First-principles data

compound & symmetry & case & functional & remark & result & measured \\
\hline
C₁₈H₈B₂N₄O₄ & P-1, triclinic & at 1 GPa & EV93 & doubtful & average electron effective mass 2.57 m_e & - \\
C6H14N4O6 & P21/c & +4.5% biaxial strain in the (100) plane & PET-MAD-S 1.6+D3(BJ) (machine-learned potential) & - & cell volume per atom 8.9 Å³/atom & unstrained C6H14N4O6 (P21/c): volume 9.17 Å³/atom (100 K, diffraction) \\
In4GaScN6 & P3 & on the lattice of In4GaAlN6 & r2SCAN meta-GGA & - & average electron effective mass 0.19 m_e & - \\
Co5NiGe4 & Pm & - & r2SCAN meta-GGA & - & calculated electronic band gap 0.00 eV & - \\
CdLi5 & P-62m & - & DFT (PBEsol) & - & density 2.230 g/cm^3; average nearest-neighbour interatomic distance 2.886 Å; lattice constant a 5.102 Å; cell length c 4.861 Å; ⟨d_NN⟩ (Li site, 12-fold coordination) 2.960 Å & - \\
intermetallic Cr₇Pb & I4/mmm, tetragonal & - & PBEsol+DMFT & - & calculated electronic band gap 0.00 eV & - \\
FeBiO4 & I41/a & at 3 GPa & r2SCAN meta-GGA & - & volumetric strain -2.417 % & - \\
intermetallic Y₃Pd₂Al₇ & R-3m, rhombohedral & -1% uniaxial strain along [0001] & DFT (PBEsol) & - & cell volume per atom 18.4 Å³/atom & - \\
Ni6AgAu & P4/mmm & spins ferromagnetic & optB86b-vdW & - & DOS within ~0.2 eV of E_F 1.496 states/eV per atom; spin polarization around the Fermi energy -74.15 %; maximum atom-resolved spin moment 0.541 μ_B & - \\
intermetallic SrCu₄Sn₂ & I4/mcm, tetragonal & -1.2% biaxial strain in the (001) plane & r2SCAN meta-GGA & - & lattice constant a 8.085 Å; cell length c 7.810 Å; density 7.536 g/cm^3; average nearest-neighbour interatomic distance 2.651 Å; minimum first-shell distance around Sn 2.646 Å; longest Sn–neighbour distance in the first coordination sphere 2.715 Å & unstrained SrCu4Sn2 (I4/mcm): a = 8.176, c = 7.799 Å (single crystal, diffraction) \\
magnesium zirconium telluride MgZrTe₂ & P6₃/mmc, hexagonal & at 1 GPa & DFT-LDA & doubtful: the gap is so narrow that the bands may be inverted & hole conductivity effective mass (directional harmonic mean) 0.912 m_e & - \\
potassium molybdenum fluoride K₂MoF₆ & P-3m1, trigonal & - & PBEsol+SOC & - & magnetization M 0.22 Bohr magnetons per atom & - \\
Zn₃STe₂ & C222, orthorhombic & P2 order & HSE06 hybrid DFT & - & configurational energy (C222 ordering taken as zero) 0.145 meV/atom & - \\
potassium nickel oxide K₃NiO₂ & P4₂/mnm, tetragonal & - & SevenNet-0 (machine-learned potential) & - & cell volume per atom 21.9 Å³/atom & K3NiO2 (P41212): volume 21.34 Å³/atom (diffraction) \\
GaNbO4 & P2/c & - & DFT (PBEsol) & doubtful & hole conductivity effective mass (directional harmonic mean) 2.085 m_e & - \\
PdPt2NiGe2 & P3m1 & at 4.5 GPa & r2SCAN meta-GGA & - & cell volume per atom 14.7 Å³/atom & - \\